{"formula": "Pt2ZnSn", "sg": "F-43m", "case": "pressurized to 4 GPa", "xc": "rev-vdW-DF2", "remark": "without LO-TO splitting", "top optical phonon [cm⁻¹]": 158}
{"formula": "ordered Sn0.75Ge0.25O", "sg": "Cm", "case": "pressurized to 2 GPa", "xc": "HSE06@PBE", "calculated smallest direct gap [eV]": 2.408}
{"formula": "IrPt5GeSi5", "sg": "Pm", "xc": "DFT-PBE", "volume [Å³ per atom]": 14.9}
{"formula": "Cs2CuAlI6", "sg": "P4/mmm", "xc": "PET-OMAD-S (machine-learned potential)", "bulk modulus [GPa]": 23}
{"formula": "ordered TiTa0.5Nb0.5N2", "sg": "P2/m", "case": "pressurized to 4 GPa", "xc": "PET-OMAD-S (machine-learned potential)", "volume [Å³ per atom]": 9.8}
{"formula": "CuAu-ordered GaP0.5As0.5", "case": "ε_[001] = +1%, uniaxial", "xc": "DFT-PBE", "energy relative to the unstrained cell [meV/atom]": 0.546, "uniaxial stress, positive in tension [GPa]": 0.832}
{"formula": "B1 strontium sulfide", "xc": "GW (G0W0@PBE)", "calculated band gap [eV]": 3.96, "experiment": "band gap 4.1 eV"}
{"formula": "CdTiO3 (cadmium titanate)", "sg": "R3c", "xc": "DFT-PBE", "remark": "doubtful: it includes the strain energy of another functional's geometry", "energy of formation [eV per atom]": -2.21, "experiment": "CdTiO3 (phase not stated): formation enthalpy -1231 kJ/mol, or -2.5513 eV/atom (298 K)"}
{"formula": "HgSbSe2", "sg": "R-3m", "xc": "DFT-PBE", "energy of formation [eV per atom]": -0.13}
{"formula": "WMoIrO9", "sg": "P4mm", "xc": "PET-OMAD-S (machine-learned potential)", "volume [Å³ per atom]": 13.5}
{"formula": "Ba2Sc2CAs2", "sg": "P-6m2", "xc": "DFT-r2SCAN", "remark": "doubtful", "density of states within about 0.2 eV of the Fermi level [states/eV per atom]": 0.235}
{"formula": "ordered Sn0.25Si0.75O2", "sg": "C2", "xc": "rigid-ion Morse (force field)", "lowest optical phonon at the zone centre (negative if imaginary) [cm⁻¹]": 87.40}